DFT results

PBE+D3(BJ) gives a substitutional F impurity at the O site in trigonal hafnia in P-3m1 (1 in 18) a lattice parameter along the a axis of 3.244 angstrom, a unit cell dimension c of 4.496 angstrom, an average distance from the impurity site to the 3 nearest atoms of 2.274 angstrom and a change in average atomic volume of -2.006 %.

PBE gives Cd4SeTe3 in R3m a lattice parameter along the a axis of 4.616 angstrom, a unit cell dimension c of 45.16 angstrom, a crystal density of 5.450 g/cm^3, an average nearest-neighbour interatomic distance of 2.798 angstrom and a shortest interatomic contact of 2.687 angstrom.

PBEsol predicts that CsAg3S2 in C2/m has a lattice parameter along the a axis of 15.82 angstrom, a b lattice parameter of 4.247 angstrom, a unit cell dimension c of 8.972 angstrom, a crystal density of 6.230 g/cm^3, an average nearest-neighbour interatomic distance of 2.645 angstrom and a conventional-cell β of 112.9 degrees. Experimentally, it has a = 16.175, b = 4.325, c = 8.98 Å (Guinier powder X-ray diffraction, on the paper's own axes).

r2SCAN gives a substitutional Cd impurity at the Sb site (5-fold site) in tetragonal SrCu₂Sb₂ in P4/nmm (25% Cd) a lattice parameter along the a axis of 4.629 angstrom, a unit cell dimension c of 10.50 angstrom, an average distance from the impurity site to the 5 nearest atoms of 2.673 angstrom and a change in average atomic volume of 0.107 %.